## manganese ditelluride (Pa-3)
HSE06 results
largest spin moment on one atom: 1.227 μB
experiment: ordered moment = 4.28 μB (for Mn, at 4 K)

## Zr4N, slab model of the (110) surface, t ≈ 11 Å, outermost Zr atoms replaced with Ti
HSEsol results
largest spin moment on one atom: 0.942 μB

## ScMnF5 (C2/c)
PBEsol results
largest spin moment on one atom: 4.230 μB

## NiPdFe2 (I4/mmm), (100) surface plane, 5.4 Å thin film
HSEsol results
largest spin moment on one atom: 3.411 μB

## LiNbO3-type ULiO3
PBEsol results
largest spin moment on one atom: 0.846 μB

## breyite (CaSiO3) (P-1), Ta substituting for Ca (site 2 of 3), 1 in 6
r²SCAN results
remark: doubtful: two programs disagree under PBEsol
largest spin moment on one atom: 1.808 μB

## PbCuF6 (P-1)
r²SCAN results
largest spin moment on one atom: 0.808 μB

## NiRhF6 (R-3)
r2SCAN+rVV10 results
largest spin moment on one atom: 1.808 μB

## spinel manganese dioxide
PBEsol results
remark: not the ground state
largest spin moment on one atom: 2.600 μB
experiment: MnO2 (P42/mnm): ordered moment = 2.34 μB (for Mn)

## CrPdNa2F7 (Imma)
PBEsol results
largest spin moment on one atom: 2.665 μB

## nickel tantalate (P42/mnm)
r²SCAN results
largest spin moment on one atom: 1.689 μB
experiment: ordered moment = 1.93 μB (for Ni, at 2 K, by neutron diffraction, on a powder)

## SnCu3Cs2F12 (R-3m)
optB88-vdW results
remark: not the ground state; doubtful: the moment doesn't fit the electron count, so bands are partly filled on this k-mesh
largest spin moment on one atom: 0.143 μB
experiment: SnCu3Cs2F12 (monoclinic low-temperature phase, P21/c): ordered moment = 0.52 μB (for Cu, 10 K, neutron powder diffraction)

## CoAgCl3, two-dimensional (2D) nanosheet
r2SCAN+rVV10 results
largest spin moment on one atom: 2.551 μB

## CrEuO4 (I41/amd), (100) surface plane, 10.9 Å thin film
HSE06 results
largest spin moment on one atom: 6.054 μB

## copper(II) orthovanadate, slab model of the (001) surface, thickness ≈ 12 Å
LDA+U results
remark: doubtful
largest spin moment on one atom: 0.705 μB

## MnCaCl4 (P2/m), two-dimensional (2D) nanosheet, 2-layer slab
rVV10 results
largest spin moment on one atom: 4.497 μB